Task: estimate the MACE-MPA-0+D3(BJ) (machine-learned potential) result for CdZnGa₄O₈ [F4̄3m, No. 216] (+2.4% strain applied along the [110] axis).
Answer: volume 11.2 Å³/atom

Task: estimate the MACE-MPA-0 (machine-learned potential) result for RuCo [P3m1, No. 156].
Answer: volume 12.6 Å³/atom

Task: estimate the DFT (PBEsol) result for TaMo3 [Cmmm].
Answer: volume 15.9 Å³/atom

Task: estimate the PBE+D3(BJ) result for Hf₂ZrS₆ [C2/m, No. 12] (-3% biaxial strain parallel to (001)).
Answer: volume 20.5 Å³/atom

Measurements on KLaTe2 (R-3m) find a volume of 38.36 Å³/atom (diffraction).
Task: estimate the DFT (PBE) result for KLaTe₂ [R3̄m, No. 166].
Answer: volume 39.7 Å³/atom

Q: What does PET-OMAD-S (machine-learned potential) give for Nb₆BiSb [Pm3̄, No. 200]?
A: The volume is 18.3 Å³/atom.

Task: estimate the PET-OMat-S+D3(BJ) (machine-learned potential) result for GaAl7As8 [P-4m2] (+3% biaxial strain in the (001) plane).
Answer: volume 23.4 Å³/atom

When Ta2O5 (Pmmm) at ambient pressure is measured, the volume is 12.73 Å³/atom (diffraction).
Task: estimate the DFT (PBE) result for Ta₂O₅ (tantalum(V) oxide) [Cmmm, No. 65] (under 7.5 GPa).
Answer: volume 13.7 Å³/atom

Q: What does RPBE give for CuAu-ordered InGaSb2 [P-4m2]?
A: The volume is 34.2 Å³/atom.

Task: estimate the DFT (PBE) result for CdZn₂Ga₂O₆ [R3m, No. 160].
Answer: volume 12.2 Å³/atom

Q: What does DFT (PBEsol) give for Hf3Ru3BiAs2 [P3] (+3% biaxial strain in the (0001) plane)?
A: The volume is 17.5 Å³/atom.

Task: estimate the DFT (PBE) result for Mg2PCl [R3m].
Answer: volume 25.9 Å³/atom